Simulation summary

We ran HSEsol on Pb2SnTiO6 [P4mm] (-3% biaxial strain in the (001) plane) and found that its calculated bandgap energy is 3.00 eV.

When monoclinic ordered Si0.375Ge0.625 [Cm, no. 8] is calculated with GW (G0W0@PBE), the calculated min. direct gap is 0.745 eV.

We ran PET-OMAD-S (machine-learned potential) on trigonal MoWTaN3 [P3m1, no. 156] and found that its compression modulus is 336 GPa.

We ran SevenNet-0+D3(BJ) (machine-learned potential) on orthorhombic SnZrSr2O6 [Amm2, no. 38] and found that its formation energy is -2.84 eV/atom.

We ran GFN1-xTB (tight binding) on Ga3AlN4 [P-43m] (-1% uniaxial strain along [111]) and found that its strain energy is 0.667 meV per atom and its σ (uniaxial, tension positive) is -1.683 GPa.

When monoclinic ordered In0.75Al0.25As [Cm, no. 8] (Cm ordering, 46% unlike pairs) is calculated with PET-OMAD-S (machine-learned potential), the formation energy is -0.25 eV/atom.

We ran DFT-PBEsol on trigonal Hg3Te2S [P-3m1, no. 164] (in the unit cell of In3Te2S) (remark: doubtful) and found that its average DOS within approximately ±0.2 eV of the Fermi level is 0.499 states/eV per atom.

When cubic ScCs3Cl6 [Fm-3m, no. 225] (in the unit cell of Rb3ScCl6) is calculated with B3LYP, the calculated bandgap energy is 6.11 eV.

We ran PET-OMat-S (machine-learned potential) on trigonal NbSi3C2Ge2 [P3m1, no. 156] (P = 2 GPa) and found that its volume per atom is 14.6 Å³/atom.

When cubic Nb4GeC3 [P-43m, no. 215] is calculated with PET-OMat-S (machine-learned potential), the formation energy is 0.17 eV/atom.

We ran GFN1-xTB (tight binding) on BN [P-6m2] (+1.6% biaxial strain in the (0001) plane) and found that its volume per atom is 9.5 Å³/atom. Experiment gives unstrained BN (F-43m) a volume of 5.91 Å³/atom (diffraction).

When monoclinic Mo2W2S3Te5 [Pm, no. 6] (ε_[100] = -0.75%, uniaxial) is calculated with PBE+D3(BJ), the calculated min. direct gap is 0.894 eV.

When rhombohedral AgPNCl [R3m, no. 160] is calculated with rev-vdW-DF2, the volume per atom is 15.3 Å³/atom.

When cubic SnAlCoMn [F-43m, no. 216] is calculated with PET-OMat-S (machine-learned potential), the elastic stiffness coefficient c11 is 64.32 GPa, the elastic stiffness coefficient c12 is 116.2 GPa and the elastic stiffness coefficient c44 is 22.29 GPa.

When monoclinic ordered Mg0.5Zn0.5O [C2/m, no. 12] (ε_[100] = -1.2%, uniaxial) is calculated with PBE+D3, the conduction-band effective mass is 0.27 mₑ.

We ran spline MEAM (force field) on Ta [Im-3m] (at 10 GPa) and found that its volume per atom is 17.5 Å³/atom. In experiments on Ta (Im-3m) at ambient pressure, the volume is 18.06 Å³/atom (diffraction).